compound & symmetry & case & functional & remark & result & measured \\
\hline
AgI & Fm-3m & - & revPBE & - & volume 31.4 Å³ per atom & AgI (P6mm): volume = 34.45 Å³/atom (diffraction) \\
orthorhombic LiNiAsO$_{4}$ & Pnma & - & PBE+U & - & magnetic moment 0.00 μB per atom & - \\
orthorhombic Ru$_{2}$IrCuAl$_{4}$ & Pmmm & ε$_{biax}$ = +2.25% in the (100) plane & PBE & - & lattice constant a 2.995 Å; lattice constant b 4.305 Å; lattice constant c 8.632 Å; density 8.442 g/cm³; mean distance to the nearest neighbour 2.597 Å; shortest distance from Cu to its first shell of neighbours 2.622 Å & - \\
trigonal ReSSe & P-3m1 & ε$_{biax}$ = +2% in the (0001) plane & PBE+D3(BJ) & - & volume 18.3 Å³ per atom & - \\
tetragonal LaRhSn$_{3}$ & I4mm & - & PET-OMat-S (machine-learned potential) & - & formation energy -0.66 eV per atom & - \\
rhombohedral InAlSe$_{3}$ & R-3c & - & rSCAN & doubtful: it includes the strain energy of another functional's geometry & formation energy -0.66 eV per atom & - \\
4H-silicon carbide & P6$_{3}$mc & uniaxial strain ∥ [0001]: +0.5% & r2SCAN & - & energy relative to the unstrained cell 0.439 meV/atom; uniaxial stress, positive in tension 2.824 GPa & - \\
NbAg7 & Im-3m & - & PW91 & - & density of states within about 0.2 eV of the Fermi level 1.648 states/eV per atom & - \\
orthorhombic CaMgHfGe$_{2}$ & Cmmm & ε$_{biax}$ = +2% in the (001) plane & r2SCAN & - & density of states within about 0.2 eV of the Fermi level 0.246 states/eV per atom & - \\
LaZrBr$_{2}$ & - & 2D slab, biaxial in-plane strain ε = +3.6% & r2SCAN & doubtful & work function 4.36 eV & - \\
tetragonal ScGaAl$_{2}$N$_{4}$ & P-42m & - & PBEsol & - & theoretical smallest direct gap 3.351 eV & - \\
cubic perovskite BaRuO3 & Pm-3m & +1% uniaxial strain along [111] & PBEsol & - & volume 12.6 Å³ per atom & unstrained BaRuO3 (R-3m): volume = 13.78 Å³/atom (diffraction) \\
monoclinic PtNi$_{3}$Pb$_{2}$Si$_{2}$ & Pm & - & r2SCAN & doubtful: it includes the strain energy of another functional's geometry & formation energy -0.23 eV per atom & - \\
SrPbCl4 & R-3m & +3% uniaxial strain along [11-20] & PBE & - & theoretical smallest direct gap 4.232 eV & - \\
trigonal Ti$_{4}$S$_{2}$Se$_{3}$Te$_{3}$ & P3m1 & keeping the Mo$_{4}$S$_{2}$Se$_{3}$Te$_{3}$ lattice & PBE+D3(BJ) & - & elastic constant C11 56.90 GPa; elastic constant C12 93.65 GPa; elastic constant C13 20.42 GPa; elastic constant C33 76.62 GPa; elastic constant C44 8.11 GPa & - \\
trigonal Cr$_{5}$Te$_{8}$ & P-3m1 & ε$_{biax}$ = +1% in the (0001) plane & PBE & - & density of states within about 0.4 eV of the Fermi level 0.448 states/eV per atom; spin polarisation near the Fermi level 66.76 %; largest spin moment on one atom 3.061 μB; energy relative to the unstrained cell 1.276 meV/atom; mean in-plane stress, positive in tension 0.743 GPa & - \\